First-principles data

GW (G₀W₀@LDA) run on antifluorite dirubidium telluride, [001] axis strained uniaxially by -3% finished: calculated minimum vertical band gap = 3.403 eV
PET-OMAD-S (machine-learned potential) run on orthorhombic ruthenium diselenide (Pnnm) (remark: without LO-TO splitting) finished: highest phonon wavenumber at q = 0 (without LO–TO splitting) = 275 1/cm
GFN1-xTB (tight binding) run on BN (P-6m2), +3% biaxial strain in the (0001) plane, other dimensions held finished: calculated minimum vertical band gap = 3.747 eV; vs experimental value: BN (hexagonal (layered), P63/mmc): smallest direct gap 6.42 eV (film, 300 K, photocurrent excitation spectroscopy)
SCC-DFTB (tight binding) run on cubic carbon (Fd3̄m), at 3 GPa finished: mean atomic volume = 5.6 A^3/atom; vs experimental value: C (Fd-3m) at ambient pressure: volume 5.67 Å³/atom (313 K, diffraction)
DFT (PBEsol) run on trigonal GaScN₂ (P3m1) finished: elastic stiffness coefficient c33 = 192.7 GPa, elastic stiffness coefficient c44 = 54.53 GPa, Poisson's ratio (Hill) = 0.335, longitudinal wave velocity of the polycrystalline aggregate = 7.110 km/s, polycrystalline shear wave velocity = 3.541 km/s, Debye temperature derived from elastic moduli = 506.3 K
DFT (PBEsol) run on rhombohedral cadmium carbodiimide (R3̄m), at 20 GPa finished: wavenumber of the lowest-lying optical phonon at the Brillouin zone centre (negative if imaginary) = 259.2 1/cm
DFT (PBEsol) run on InAlN2 (P3m1) finished: m_h* (harmonic average over directions) = 0.401 m_0
PET-OMAD-S (machine-learned potential) run on trigonal GeSi₃ (P3m1) finished: mean atomic volume = 20.6 A^3/atom
DFT (PBE) run on Hg4SeS3 (P-43m) finished: mixing energy relative to HgS and HgSe in the F4̄3m structure = 3.978 meV per atom
DFT (PBEsol) run on trigonal magnesium germanium nitride (P3m1), -1.5% equibiaxial strain in (0001) finished: K_0 = 152 GPa
AM05 run on fluorite-type titanium(II) hydride, -1% equibiaxial strain in (001) finished: D(E) averaged from about 0.2 eV below to about 0.2 eV above E_F = 0.523 states/eV per atom, average v_F = 1.910 10⁵ m/s, isotropically averaged Drude plasma energy = 2.882 eV, intraband plasma energy for polarisation parallel to the basal plane = 2.906 eV, unscreened plasma frequency along c = 2.833 eV, bulk resistivity × MFP, directional mean = 12.81 10⁻¹⁶ Ω m²
PET-MAD-S 1.6 (machine-learned potential) run on GeSiC2 (R3m), +2.4% biaxial strain in the (0001) plane, other dimensions held finished: ΔE vs. the undeformed cell = 17.84 meV per atom, average in-plane normal stress (+ tensile, − compressive) = 9.836 GPa